Comparing methods with experiment: volume

PrCoGe (P4/nmm). In the lab it is 19.67 Å³/atom (diffraction). Calculations give 20.51 Å³/atom with r2SCAN, 18.28 Å³/atom with PBEsol and 20.41 Å³/atom with MACE-MPA-0 (machine-learned potential).

CaSe2O5 (Pbca). In the lab it is 14.98 Å³/atom (diffraction). Calculations give 15.58 Å³/atom with HSE06 and 15.11 Å³/atom with r2SCAN.

Sr3Co2O5Cl2 (I4/mmm). Experiment gives 15.33 Å³/atom (diffraction). Calculations give 15.25 Å³/atom with r2SCAN, 14.77 Å³/atom with rev-vdW-DF2, 14.53 Å³/atom with PBEsol, 14.88 Å³/atom with r2SCAN+U+rVV10, 14.98 Å³/atom with r2SCAN+rVV10, 16.49 Å³/atom with MACE-MPA-0 (machine-learned potential) and 14.8 Å³/atom with PBE+D3(BJ).

KNiGa2(PO4)3·2H2O (C2/c). Measurements give 11.28 Å³/atom (150 K, diffraction). Calculations give 11.31 Å³/atom with r2SCAN+U.

CsMoO2(PO4) (Fddd). Experiment gives 15.39 Å³/atom (diffraction). Calculations give 15.79 Å³/atom with r2SCAN.

C11H8Br2 (P-1). In the lab it is 11.50 Å³/atom (93 K, diffraction). Calculations give 11.19 Å³/atom with r2SCAN+rVV10.

MgGeF6·6H2O (P21/c). Experiment gives 10.17 Å³/atom (diffraction). Calculations give 9.68 Å³/atom with r2SCAN+rVV10.

C4H14N2O11S2U (C2/c). Measurements give 9.39 Å³/atom (150 K, diffraction). Calculations give 9.2 Å³/atom with r2SCAN+rVV10.